DFT results

| Crystal | Symmetry | Case | Theory | Result | experimental value |
|---|---|---|---|---|---|
| ε-TiH2 | I4/mmm | - | PET-OMAD-S (machine-learned potential) | isotropic shear modulus μ (Hill approximation) 17.91 GPa; Young's modulus (Voigt–Reuss–Hill average) 51.53 GPa; elastic tensor component C11 202.2 GPa; elastic tensor component C12 98.25 GPa; elastic tensor component C13 135.0 GPa; elastic tensor component C33 135.7 GPa | - |
| MgZnO2 | R3m | - | HSE06@PBE | calculated minimum vertical band gap 3.466 eV | MgZnO2 (alloy, P63mc): band gap 4.5 eV (film) |
| MgHgS2 | P-4m2 | -1% biaxial strain in the (001) plane | GW (G0W0 from PBE) | calculated minimum vertical band gap 1.980 eV | - |
| BN | Fmm2, no. 42 | - | LDA | hole eff. mass (directional harmonic avg.) 0.894 m_0 | - |